{"formula": "Al4GaInP6", "sg": "C222, orthorhombic", "case": "uniaxially strained by +1.5% along [010]", "xc": "WC", "calculated E_g^dir [eV]": 1.404}
{"formula": "wurtzite silicon carbide", "case": "+3% biaxial strain parallel to (0001), zero out-of-plane strain", "lab value": "unstrained SiC (3C, F-43m): smallest direct gap = 6.0 eV (298 K)", "xc": "DFT-LDA", "calculated E_g^dir [eV]": 3.487}
{"formula": "beta-silicon nitride", "case": "starting from the P63 structure", "lab value": "Si3N4 (c (cubic), Fd-3m): band gap = 4.8 eV", "xc": "HSE06@PBE", "calculated E_g^dir [eV]": 5.960}
{"formula": "HfGe5N8", "sg": "I-4, tetragonal", "xc": "TASK", "calculated E_g^dir [eV]": 2.507}
{"formula": "GaInN2", "sg": "R-3m, rhombohedral", "lab value": "In0.5Ga0.5N (alloy, wurtzite, P63mc): band gap = 1.75 eV (film, 295 K, optical absorption)", "xc": "WC", "calculated E_g^dir [eV]": 0.553}
{"formula": "SnSe (tin monoselenide)", "case": "2D sheet", "xc": "LDA (VWN)", "calculated E_g^dir [eV]": 0.892}
{"formula": "LiNbO2", "sg": "P63/mmc", "case": "+0.5% biaxial strain in the (0001) plane", "xc": "GLLB-SC", "calculated E_g^dir [eV]": 2.304}
{"formula": "BiNaK2F6", "sg": "P4/mmm, tetragonal", "case": "at 1.5 GPa", "xc": "AM05", "calculated E_g^dir [eV]": 3.310}
{"formula": "NaCl-type silver iodide", "lab value": "AgI (wurtzite, P63mc): band gap = 2.8 eV (300 K)", "xc": "DFT-LDA", "calculated E_g^dir [eV]": 2.517}
{"formula": "tetragonal hafnia", "case": "-2% biaxial strain parallel to (110)", "lab value": "unstrained HfO2 (phase not stated): smallest direct gap = 5.9 eV", "xc": "GLLB-SC", "calculated E_g^dir [eV]": 7.702}
{"formula": "SiS2 (silicon disulfide)", "sg": "Ibam, orthorhombic", "case": "at 8 GPa", "xc": "r2SCAN+D3(BJ)", "calculated E_g^dir [eV]": 2.701}
{"formula": "HfZrO4 (HZO)", "sg": "P-4m2, tetragonal", "case": "uniaxially strained by +1.6% along [110]", "xc": "HSE06@PBE", "calculated E_g^dir [eV]": 6.257}